Calculated properties

- Si, (001) film, about 10 Å thick, with Pb for the outermost Si: DFT (r2SCAN) (remark: doubtful) average DOS within approximately ±0.2 eV of the Fermi level 0.308 states/eV per atom
- CoNi (P-6m2), (11-20) surface, 8.6 Å film: PET-OMat-S (machine-learned potential) surface energy 2.5 J/m²
- WMoS3Te (P3m1), Sb substituting for W, under -1.5% of biaxial strain in the (0001) plane (on the ordered crystal's own axes), 1 in 4: PBE+D3(BJ) lattice parameter along the a axis 3.186 Å, cell parameter along the c axis 12.78 Å, average distance from the dopant site to its 6 nearest neighbors 2.780 Å, ΔV_atom/V_atom 1.990 %
- WSiO₄ (I-4m2), Sb-for-W substitution, substituted fraction x = 1/4: DFT (LDA) (remark: doubtful) calculated max. energy gap near EF 1.371 eV
- C(111) surface (Fd-3m), 6.2 Å thick hydrogen-passivated film: DFT-PBE nucleus-to-nucleus film thickness excluding hydrogen atoms 4.596 Å, smallest separation between two non-hydrogen atoms 1.537 Å
- NbYO₄ (P2₁), neutral missing Nb atom, supercell of 24 atoms: DFT-PBEsol (remark: doubtful) total spin magnetic moment of the cell 3 Bohr magnetons, largest local magnetic moment (spin contribution) 0.383 Bohr magnetons
- MoH (P4₂/mmc): DFT (r2SCAN) average DOS within approximately ±0.4 eV of the Fermi level 0.521 states/eV per atom
- Bi₂Se(10-10) surface (P-3m1), 7.2 Å thick layer: DFT-PBEsol mean nearest-neighbor separation 2.854 Å, slab thickness between the outermost nuclei 7.573 Å, separation of the closest pair of atoms 2.707 Å
- Zr₂HfN₃(001) surface (I4/mmm), 6.9 Å thick layer: MACE-MPA-0 (machine-learned potential) surface energy 1.4 J/m²
- Ni₃CoSi₈ (Pmmm): LAK (remark: doubtful: it includes the strain energy of another functional's geometry) heat of formation -0.2 eV per atom
- 4H-SnS₂, ultrathin sheet, number of layers: 2: HSE06@PBE calculated VBM–CBM gap 2.2 eV [experiment: bulk SnS2 (4-layer polytype, P63mc): band gap = 2.22 eV (optical absorption)]
- SnBi2Se2Te2 (R3m): rev-vdW-DF2 lattice parameter along the a axis 4.311 Å, cell parameter along the c axis 40.63 Å, density 7.234 g/cm^3, mean nearest-neighbor separation 2.983 Å, mean spacing of neighbouring layers 13.54 Å